First-principles data

Formula; Space group; System; Method; Remark; Ionization potential [eV]; experiment
Cl2 Pb1; -; 2D form; DFT-r2SCAN; -; 7.68; -
Mo1 S1 Se1; -; 2D form; HSE06@PBE; -; 5.71; -
S1 Se1 Te1 Zn3(010) surface; #8; t_film = 6.1 Å; DFT (LDA); -; 5.88; -
quartz (SiO2); #152; (0001) surface, t_film = 5.5 Å; DFT-PBE; -; 7.97; SiO2 (amorphous): ionisation energy 9.4 eV
In2 Mg1 Se4; #166; 2D form, 2-layer slab; r²SCAN+rVV10; -; 5.62; -
SnSiGe2; I-42d; (110) surface, 8.4 Å film, hydrogen-capped; DFT (LDA); -; 4.38; -
S1 Se1 W1; #164; 2D form, 2-layer slab; DFT (LDA); -; 4.81; -
Li2BiNbO6; R-3; (11-20) surface, 7.7 Å film; vdW-DF-cx; -; 6.99; -
InGaAl2N4; I-4; (100) surface, 6.8 Å film; DFT-PBE; -; 4.72; -
Bi1 Sb1 Te3; #160; 2D form, 1L nanosheet; PBEsol+D3(BJ); -; 5.11; -
tetragonal ZrOS(100) surface; -; t_film = 9.0 Å; rSCAN; -; 6.25; -
In1 Sb3 Te6; -; 2D form; PBE+D3; doubtful; 4.81; -
InGaNAs; -; (11-20) film, about 8 Å thick (on the ordered crystal's own axes), with Sb for the outermost As; PBE+D3(BJ); -; 4.84; -
As4 Ga5 P1(11-20) surface; #160; t_film = 4.0 Å; r²SCAN+D3(BJ)-ATM; -; 5.55; -
fluorite CdF2; Fm-3m; (110) surface, 9.5 Å film; r²SCAN+D3(BJ); -; 7.60; CdF2 (Fm-3m): ionisation energy 11.7 eV (photoemission threshold, UPS)
chalcopyrite CuInSe2(110) surface; #122; t_film = 8.2 Å; DFT-PBEsol; -; 5.05; CuInSe2 (I-42d): ionisation energy 5.65 eV (single crystal, (011) face, photoelectron spectroscopy)